First-principles data

formula; symmetry; system; measured; theory; remark; average volume per atom [Å³ per atom]
BeTe; P42/mnm; -; -; PET-MAD-S 1.6 (machine-learned potential); -; 24
K2CdSnS3Se; Cm; -; -; DFT (r2SCAN); -; 29
ZrAgZn2; F-43m; -; -; PBEsol+SOC; -; 16
rutile MoO2; P4_2/mnm; -; volume = 11.02 Å³/atom (diffraction); DFT-PBEsol; -; 11
WRuPtNi; I-4m2; -; -; DFT-PBEsol; -; 14
CdZn4S3Te2; R3m; at 2 GPa; -; r2SCAN+rVV10+SOC; -; 23
PtAg; P-6m2; -; -; DFT-PBEsol; -; 16
AgAu5Zn4; C2/m; -; -; hybrid DFT (HSE06); -; 16
CaCl2; Fm-3m; -; CaCl2 (Pnnm): volume = 28.09 Å³/atom (diffraction); DFT-PBEsol; -; 24
Nb2AlSb3; P-4m2; -; -; optB88-vdW; -; 21
PtTe2; Pa-3; -; PtTe2 (P-3m1): volume = 24.43 Å³/atom (diffraction); DFT (LDA); -; 23
Ca2Sn3O8; C2/m; at 15 GPa; -; DFT-PBEsol; -; 12
SrPtGeSi2; Fmm2; -; -; DFT-PBEsol; -; 19
MgRh2Zn; Fm-3m; -; -; DFT (r2SCAN); -; 14
CaRu2Al3; P4/mmm; -; -; SevenNet-0 (machine-learned potential); -; 17
GeTe2; Fdd2; -; -; PET-MAD-S 1.6 (machine-learned potential); -; 38
HfZrMoN3; P63mc; -; -; DFT (LDA); -; 11
TiMoRu; P4/nmm; -; -; SevenNet-l3i5 (machine-learned potential); -; 15
K2P2SO5; Imm2; -; -; DFT-PBEsol; doubtful; 23
Ti2IrRh3Sn2; C222; -; -; hybrid DFT (HSE06); -; 15
ScNb2B4; Immm; -; -; DFT (r2SCAN); -; 11
Y3In2Ag; P-3m1; -; -; DFT (LDA); -; 24
Cs5AuI4; I4/mmm; -; -; DFT-PBEsol; -; 54
PtS6F2; C2/m; -; -; r2SCAN+rVV10; -; 20
TaAu; P4/nmm; 4 + 4 superlattice; -; EAM (force field); doubtful: it relaxed to a cell whose proportions differ from the given one's by over 8%; 18
Fr2NaTlF6; Fm-3m; -; -; hybrid DFT (HSE06); -; 19
CuBS2; I-42d; +1% uniaxial strain along [110]; -; DFT (LDA); -; 14
Al4AsSb3; I-42m; -; -; MACE-MPA-0 (machine-learned potential); -; 28
CaMo2O4; I4_1/amd; +2.4% uniaxial strain along [100]; -; SOGGA11; -; 12
Ti6CSb; R-3; -; -; HISS+SOC; -; 16
wurtzite-stannite Cu2CdSiSe4; -; +2% uniaxial strain along [100]; -; DFT (r2SCAN); -; 23
γ′-Co4N; -; -3% biaxial strain in the (111) plane; -; r2SCAN+rVV10; -; 10